In the lab, bulk HfO2 (monoclinic, P21/c) shows a smallest direct gap of 5.61 eV (powder, 300 K, diffuse reflectance). With r2SCAN meta-GGA, we obtain for the (001) surface of rutile HfO2 (P42/mnm) (9.7 Å film) a calculated smallest direct gap of 4.570 eV.

With DFT (PBE), we obtain for Ta2NbW3 (Pm) a lattice constant a of 3.225 Å, a lattice constant b of 4.606 Å, a lattice constant c of 7.050 Å, a density of 16.39 g/cm³, a mean distance to the nearest neighbour of 2.756 Å and a mean distance from Nb to its 8 nearest neighbours of 2.810 Å.

Calculations on TiGePTe<sub>2</sub> (#160) with PBE+D3(BJ) yield a density of states within about 0.2 eV of the Fermi level of 0.441 states/eV per atom, a shear modulus (Hill average) of 20.25 GPa, a Young's modulus (Hill average) of 52.33 GPa, an elastic constant C11 of 80.63 GPa, an elastic constant C12 of 30.61 GPa and an elastic constant C13 of 25.64 GPa.

With SevenNet-l3i5 (machine-learned potential), we obtain for Y<sub>3</sub>GaO<sub>6</sub> (#146) a formation energy of -3.03 eV per atom.

With DFT (PBE), we obtain for YLuSe2F2 (R-3m) a hole mass (harmonic mean over directions) of 0.416 m_e, a shear modulus (Hill average) of 30.80 GPa, a Young's modulus (Hill average) of 80.32 GPa, an elastic constant C11 of 121.6 GPa and an elastic constant C12 of 43.25 GPa.

With DFT (PBEsol), we obtain for the (100) surface of CoAgSn2 (Pmn21) (7.8 Å film) a surface energy of 0.70 J/m².

With DFT-LDA, we obtain for a two-dimensional (2D) nanosheet of 3R-MoS<sub>2</sub> (#160) (1 layer thick) a mean electron effective mass of 0.46 electron masses.

With DFT (PBE), we obtain for Ga substituting for Si (site 3 of 3) in GeSi3C6 (Cm) (16.7% Ga) (remark: doubtful) a lattice constant a of 16.31 Å, a lattice constant b of 2.804 Å, a lattice constant c of 4.514 Å and a mean distance from the doped site to its 2 nearest neighbours of 2.067 Å.

Calculations on the (010) surface of TiPdSi2 (Pmc21) (4.8 Å film) with DFT (PBEsol) yield a mean distance to the nearest neighbour of 2.412 Å, a distance between the film's outermost nuclei of 3.968 Å and a shortest distance between two atoms of 2.351 Å.

Calculations on ordered Ge<sub>0.5</sub>Si<sub>0.5</sub>C (#156) with DFT (PBEsol) yield a calculated widest gap near the Fermi level of 2.178 eV and a calculated gap between filled and empty levels of 2.178 eV.

With DFT (PBE), we obtain for the (100) surface of TiGeSb (P4/nmm) (3.7 Å film) (remark: doubtful: it includes the strain energy of another functional's geometry) a surface energy of 1.05 J/m².

Calculations on Cu2Al3 (R-3m) with SevenNet-0 (machine-learned potential) yield a formation energy of -0.12 eV per atom.

Calculations on Pb<sub>2</sub>Sb<sub>3</sub>AsO<sub>12</sub> (#149) with r2SCAN meta-GGA yield a mean electron effective mass of 0.42 electron masses.

Measurements on Si3N4 (amorphous) find an electron affinity of 2.1 eV. Calculations on the (0001) facet of beta-Si<sub>3</sub>N<sub>4</sub> (#176) (film 4.4 angstroms in thickness) with RPBE yield an electron affinity of 4.46 eV.

In the lab, K2TiF6 (P-3m1) shows a = 5.72, c = 4.66 Å (J1_13 type) and a density of 3.012 g/cm³ (trigonal, 288 K). With r2SCAN meta-GGA, we obtain for K<sub>2</sub>TiF<sub>6</sub> (#164) a lattice constant a of 5.701 Å, a lattice constant c of 4.603 Å, a density of 3.077 g/cm³, a mean distance to the nearest neighbour of 2.076 Å and a shortest distance between two atoms of 1.873 Å.

Calculations on a two-dimensional (2D) nanosheet of ScSbSe<sub>2</sub>Te (#160) (N = 3 layers) with PBE+D3(BJ) (remark: doubtful) yield a work function of 5.51 eV.

With r2SCAN meta-GGA, we obtain for the (110) facet of chalcopyrite CuGaS<sub>2</sub> (film 5.6 angstroms in thickness) a mean distance to the nearest neighbour of 2.228 Å and a distance between the film's outermost nuclei of 4.326 Å.

Calculations on a (101) film of Ni2TlS2 (about 7 Å thick, with O for the outermost S) with DFT (PBE) yield a density of states within about 0.2 eV of the Fermi level of 0.911 states/eV per atom, a spin polarisation near the Fermi level of -23.81 % and a largest spin moment on one atom of 0.777 μB.

With DFT-LDA, we obtain for a (110)-oriented film of BeSnP<sub>2</sub> (roughly 10 angstroms thick, using the ordered phase's crystallographic axes) a calculated band gap of 0.37 eV.

Calculations on the (100) facet of ordered In<sub>0.2</sub>Ga<sub>0.8</sub>P (#44) (film 4.0 angstroms in thickness) with HSE06@PBE yield a calculated band gap of 2.60 eV.

Experiment gives Ta2O5 (phase not stated) a formation enthalpy of -2100 kJ/mol (298 K). With DFT (PBE), we obtain for Ta2O5 (Cmmm) a formation energy of -2.85 eV per atom.

Calculations on Ga substituting for Ge in GeSiS4 (I-4) (1 in 5) with PBE+D3 (remark: doubtful: the moment doesn't fit the electron count, so bands are partly filled on this k-mesh) yield a net spin moment of the cell of 0.650 μB and a largest spin moment on one atom of 0.080 μB.

Calculations on the (100) surface of LaSi2NbO8 (I-4m2) (6.9 Å film) with DFT (PBE) yield an ionization potential of 7.29 eV.

Calculations on Sn substituting for Sb (site 2 of 2) in GeSb2Te4 (R3m) (1 in 8) with r²SCAN+rVV10 yield a substitution energy of -0.37 eV.

Calculations on the (11-20) surface of Zn2STe (P3m1) (4.0 Å film) with PET-OMat-S (machine-learned potential) yield a surface energy of 0.12 J/m².

With PBE+D3(BJ), we obtain for ZrSn3S4Se4 (P3m1) a lattice constant a of 3.723 Å and a lattice constant c of 23.76 Å.

Calculations on MgAg<sub>2</sub> (#71) with DFT-LDA yield a transverse speed of sound in a polycrystal of 1.863 km/s and an elastic Debye temperature of 245.2 K.

Calculations on a two-dimensional (2D) nanosheet of 2H-WTe<sub>2</sub> (N = 3 layers) with rev-vdW-DF2 yield an electron affinity of 3.92 eV.

Calculations on a two-dimensional (2D) nanosheet of Sn<sub>3</sub>S<sub>2</sub>Se<sub>4</sub> (#12) (1 layer thick) with PBE+D3(BJ) yield a mean distance to the nearest neighbour of 2.650 Å, a height between the outermost atoms of 3.280 Å, a lattice constant a of 3.777 Å and a lattice constant b of 19.55 Å.

Calculations on the (010) facet of CdHgZnTe<sub>3</sub> (#8) (film 4.6 angstroms in thickness) with HSE06@PBE yield an ionization potential of 5.75 eV.

Calculations on IrNiSi<sub>2</sub> (#25) with SevenNet-0 (machine-learned potential) yield a formation energy of -0.57 eV per atom.

In experiments on bulk NiMn (L1_0, P4/mmm), the band gap is 0 eV (a metal, no gap). Calculations on the (110) facet of B2 NiMn (#221) (film 12.2 angstroms in thickness) with DFT (PBE) yield a calculated band gap of 0.00 eV.